Calculated properties

[HSE06@PBE] orthorhombic tridymite (SiO2) [C2221, orthorhombic], (110)-oriented surface, thickness t = 8.8 Å: theoretical smallest direct gap = 4.428 eV [lab value: bulk SiO2 (P42/mnm): optical gap 8.75 eV (single crystal, 290 K, optical absorption threshold)]
[DFT-PBEsol] TiGeSi(010) surface [Fdd2, orthorhombic], thickness t = 4.3 Å: density of states within about 0.2 eV of the Fermi level = 0.717 states/eV per atom
[DFT-PBEsol] θ-CuGa2 [P4/mmm]: lattice constant a = 2.801 Å, lattice constant c = 5.755 Å [lab value: a = 2.83, c = 5.84 Å (tetragonal, cell with 3 atoms)]
[DFT-r2SCAN] cristobalite-type BPO4, neutral P self-interstitial, supercell of 30 atoms: largest shift of a host atom = 0.827 Å
[HSE06@PBE] ordered Sn0.5Ge0.5SSe [Pm, monoclinic], 2D form, 1-layer: theoretical smallest direct gap = 1.031 eV
[r²SCAN+rVV10] VWCN(11-20) surface [R3m, rhombohedral], thickness t = 4.5 Å (remark: doubtful: it includes the strain energy of another functional's geometry): surface energy = 2.88 J/m²
[PBE+D2] ordered MoSe1.5Te0.5 [P3m1, trigonal], neutral F at an interstitial site, supercell of 24 atoms (remark: doubtful: the moment doesn't fit the electron count, so bands are partly filled on this k-mesh): net spin moment of the cell = 0.875 μB, largest spin moment on one atom = 0.173 μB
[DFT-PBEsol] ordered In0.5Ga0.5Sb [Cm, monoclinic], Ga-site Zn (6-fold site), sublattice concentration 1/8: density of states within about 0.4 eV of the Fermi level = 0.386 states/eV per atom